compound, symmetry, case, method, result, experiment
tetragonal La2MnAlO6, P4/mmm, at 4 gigapascals, vdW-DF-cx, density of states N(E) averaged over approximately EF ± 0.2 eV 0.188 states/eV per atom; largest atomic spin magnetic moment 3.028 μB, -
AlB2N3, Cm, -, HSE06@PBE, calculated Eg^dir 4.353 eV, -
monoclinic Ti8CN3, P2/m, at 12 gigapascals, PBE, density of states N(E) averaged over approximately EF ± 0.4 eV 0.520 states/eV per atom, -
Li2CuW2O8, P-1, -3% uniaxial strain along [100], PBE, mean atomic volume 11.0 A^3/atom, unstrained Li2CuW2O8 (P-1): volume = 10.64 Å³/atom (diffraction)
trigonal Mg3Cd3SeTe5, P3m1, -, PBE, electron effective mass m* 0.12 mₑ, -
WS2, -, two-dimensional crystal, MS2, electron affinity χ 3.88 eV, -
CsCl-type TiRu, -, -, PBE, elastic stiffness coefficient c44 87.52 GPa; Hill-averaged Poisson ratio 0.284; isotropic aggregate VP 6.529 km s⁻¹; shear sound speed (polycrystalline) 3.589 km s⁻¹; Debye temperature ΘD from the average sound velocity 487.1 K, -
monoclinic Hf3CN2, C2/m, "C2/m-type order, 44% pairs of dissimilar atoms", r2SCAN, D_calc 13.48 g cm⁻³; average nearest-neighbour interatomic distance 2.258 Å; lattice constant a 16.73 Å; cell parameter along the b axis 3.219 Å; c-axis lattice parameter 5.585 Å; conventional unit-cell parameter β 109.5 degrees, -